- InGaAlP3 in P3m1: GGA-PBE electron band mass 0.12 mₑ
- BiTeI, sheet: HSE06@PBE (remark: doubtful) E$_{vac}$ − E$_{CBM}$ 3.95 eV
- YTiAl2O6 in I-42m: GGA-PBE ΔE$_{f}$ -2.94 eV/atom
- beta-sodium disulfide, -0.5% [0001] uniaxial strain: HSE calculated band gap E$_{g}$ 2.39 eV
- beta-gallium nitride, (001) in-plane biaxial strain of +2.4%: GFN1-xTB (tight binding) cell volume per atom 13.2 Å3/atom; vs experiment: unstrained GaN (P63mc): volume = 11.52 Å³/atom (diffraction)
- Zn$_{3}$N$_{2}$O$_{8}$ in P2$_{1}$/c, monoclinic: PBE0@PBE calculated band gap E$_{g}$ 5.92 eV
- CuAgO in Cmcm, orthorhombic, (100) in-plane biaxial strain of +3%: GGA-PBE calculated lowest direct bandgap 1.169 eV
- Cu$_{5}$Ni$_{4}$Co in P$\bar{6}$m2, hexagonal, (0001) in-plane biaxial strain of -0.75%: rev-vdW-DF2 (remark: doubtful) cell volume per atom 10.9 Å3/atom